When As replacing N in rhombohedral Lu$_2$C$_3$N$_6$ in R32 (sublattice concentration 1/18) is calculated with HSE06 hybrid DFT, the lattice parameter along the a axis is 6.327 angstrom, the c-axis length is 14.97 angstrom, the mean distance between the dopant and the closest atom is 1.809 angstrom and the change in cell volume per atom is 1.893 %.

When Zn replacing Pt in hexagonal TiPtSi (titanium platinum silicide) in P6$_3$mc (sublattice concentration 1/12) is calculated with r2SCAN meta-GGA, the lattice parameter along the a axis is 4.123 angstrom, the c-axis length is 6.218 angstrom, the mean dopant–neighbour distance over the 7 closest atoms is 2.577 angstrom and the change in cell volume per atom is -0.675 %.

We ran r2SCAN meta-GGA on Mn replacing Nb in monoclinic Ba$_2$LaNbO$_6$ (barium lanthanum niobium oxide) in C2/m (sublattice concentration 1/4) and found that its lattice parameter along the a axis is 10.46 angstrom, its b-axis lattice constant is 6.056 angstrom, its c-axis length is 6.135 angstrom, its mean dopant–neighbour distance over the 6 closest atoms is 1.909 angstrom and its change in cell volume per atom is -1.757 %.

We ran r2SCAN meta-GGA on Cu replacing Pt (14-fold site) in tetragonal Pt-Ni-Al compound Pt$_3$NiAl$_4$ in P4/mmm (sublattice concentration 1/12) and found that its lattice parameter along the a axis is 5.885 angstrom, its c-axis length is 3.165 angstrom, its mean dopant–neighbour distance over the 14 closest atoms is 2.792 angstrom and its change in cell volume per atom is -0.509 %.

We ran r2SCAN meta-GGA on Al replacing Mg (next to 12 Mg) in hexagonal Mg-Cu-Bi compound Mg$_{14}$CuBi in P$\bar{6}$m2 (7.14% Al substitution) and found that its lattice parameter along the a axis is 6.263 angstrom, its c-axis length is 10.10 angstrom, its mean dopant–neighbour distance over the 12 closest atoms is 3.096 angstrom and its change in cell volume per atom is -2.350 %.

We ran r2SCAN meta-GGA on La3Pt2NiZnSn2 in Amm2 and found that its lattice parameter along the a axis is 4.139 angstrom, its b-axis lattice constant is 13.07 angstrom, its c-axis length is 7.529 angstrom, its theoretical density is 9.523 g/cm³, its average distance from each atom to its closest neighbor is 2.869 angstrom and its shortest nearest-neighbor distance is 2.692 angstrom.

When Zr replacing Hf (12-fold site) in trigonal Hf$_6$VAs$_2$ (hafnium vanadium arsenide) in P31m (sublattice concentration 1/18) is calculated with r2SCAN meta-GGA, the lattice parameter along the a axis is 7.376 angstrom, the c-axis length is 3.677 angstrom, the mean dopant–neighbour distance over the 12 closest atoms is 3.031 angstrom and the change in cell volume per atom is 0.210 %.

We ran r2SCAN meta-GGA on monoclinic Ca-Pd-Cu compound Ca$_2$Pd$_2$Cu in C2/m and found that its lattice parameter along the a axis is 7.055 angstrom, its b-axis lattice constant is 8.555 angstrom and its c-axis length is 4.273 angstrom.

When triclinic Ca$_5$Ge$_3$O$_{11}$ in P$\bar{1}$ is calculated with HSE06 hybrid DFT, the lattice parameter along the a axis is 6.991 angstrom, the b-axis lattice constant is 6.996 angstrom and the c-axis length is 11.05 angstrom. As measured, Ca5Ge3O11 (P-1) has c = 10.998 Å (single crystal, single-crystal X-ray diffraction, on the paper's own axes).

When orthorhombic ordered Hf$_{0.25}$Zr$_{0.5}$Ti$_{1.25}$N in Pmm2 is calculated with r2SCAN meta-GGA, the lattice parameter along the a axis is 3.133 angstrom, the b-axis lattice constant is 7.379 angstrom and the c-axis length is 7.131 angstrom.

We ran r2SCAN meta-GGA on orthorhombic ordered In$_{0.75}$Al$_{0.25}$N in Amm2 and found that its lattice parameter along the a axis is 3.412 angstrom, its b-axis lattice constant is 6.858 angstrom and its c-axis length is 9.706 angstrom.

When rhombohedral YWN$_3$ (yttrium tungsten nitride) in R3c is calculated with r2SCAN meta-GGA, the lattice parameter along the a axis is 5.544 angstrom and the c-axis length is 13.78 angstrom.

We ran r2SCAN meta-GGA on Nb replacing Sc in L12 ScIr$_3$ (sublattice concentration 1/8) and found that its lattice parameter along the a axis is 3.915 angstrom, its mean dopant–neighbour distance over the 12 closest atoms is 2.747 angstrom and its change in cell volume per atom is -0.233 %.

We ran r2SCAN meta-GGA on tetragonal Li$_2$MnSnSe$_4$ (lithium manganese tin selenide) in I$\bar{4}$ and found that its lattice parameter along the a axis is 5.956 angstrom and its c-axis length is 11.52 angstrom.

When Mo replacing W in orthorhombic HfWSi (hafnium tungsten silicide) in Pnma (12.5% Mo substitution) is calculated with r2SCAN meta-GGA, the lattice parameter along the a axis is 6.905 angstrom, the b-axis lattice constant is 3.503 angstrom, the c-axis length is 8.157 angstrom, the mean dopant–neighbour distance over the 6 closest atoms is 2.625 angstrom and the change in cell volume per atom is 0.005 %.

When Cl replacing Se in orthorhombic Cd$_6$SSe$_2$Te$_3$ in Pmm2 (sublattice concentration 1/4) is calculated with r2SCAN meta-GGA, the lattice parameter along the a axis is 4.494 angstrom, the b-axis lattice constant is 13.56 angstrom, the c-axis length is 6.256 angstrom, the mean dopant–neighbour distance over the 4 closest atoms is 2.842 angstrom and the change in cell volume per atom is 1.551 %.

When triclinic Ca$_5$H$_5$BrCl$_9$ in P1 (middle pair) is calculated with GGA-PBEsol, the lattice parameter along the a axis is 10.78 angstrom, the b-axis lattice constant is 10.99 angstrom, the c-axis length is 10.95 angstrom and the minimum distance between the two bromine atoms is 5.747 angstrom.

We ran HSE06 hybrid DFT on Ir replacing Nb in palmierite-type Ba$_3$Nb$_2$O$_8$ in R$\bar{3}$m (sublattice concentration 1/4) and found that its lattice parameter along the a axis is 6.059 angstrom, its c-axis length is 21.29 angstrom, its mean dopant–neighbour distance over the 4 closest atoms is 1.848 angstrom and its change in cell volume per atom is -0.787 %.

We ran HSE06+D3 on N replacing O (1-fold site) in orthorhombic SeO$_2$ in P2$_1$2$_1$2$_1$ (sublattice concentration 1/16) and found that its lattice parameter along the a axis is 4.324 angstrom, its b-axis lattice constant is 5.099 angstrom, its c-axis length is 8.122 angstrom, its mean distance between the dopant and the closest atom is 1.785 angstrom and its change in cell volume per atom is -1.486 %.

When orthorhombic Ta-Rh-Pt compound Ta$_6$RhPt$_5$ in Immm is calculated with r2SCAN meta-GGA, the lattice parameter along the a axis is 3.971 angstrom, the b-axis lattice constant is 8.138 angstrom and the c-axis length is 11.90 angstrom.

We ran r2SCAN+D3(BJ) on P replacing Te (3-fold site) in sulphotsumoite (Bi$_3$Te$_2$S) (sublattice concentration 1/16) and found that its lattice parameter along the a axis is 4.302 angstrom, its c-axis length is 23.76 angstrom, its mean dopant–neighbour distance over the 3 closest atoms is 2.742 angstrom and its change in cell volume per atom is -1.273 %.

When rhombohedral HfTi$_3$VN$_5$ (hafnium titanium vanadium nitride) in R3m is calculated with r2SCAN meta-GGA (remark: doubtful: a missing or small moment may come from starting with too little spin, or none), the lattice parameter along the a axis is 3.034 angstrom and the c-axis length is 36.73 angstrom.

When tetragonal Nb-Co-In compound Nb$_2$Co$_2$In in P4/mbm is calculated with r2SCAN meta-GGA, the lattice parameter along the a axis is 7.029 angstrom, the c-axis length is 3.069 angstrom, the theoretical density is 9.164 g/cm³, the average distance from each atom to its closest neighbor is 2.580 angstrom and the shortest nearest-neighbor distance is 2.508 angstrom.

When Ga replacing B in cubic LiBC$_4$N$_4$ in P$\bar{4}$3m (sublattice concentration 1/4) is calculated with r2SCAN meta-GGA, the lattice parameter along the a axis is 5.593 angstrom, the mean dopant–neighbour distance over the 4 closest atoms is 1.947 angstrom and the change in cell volume per atom is 5.769 %.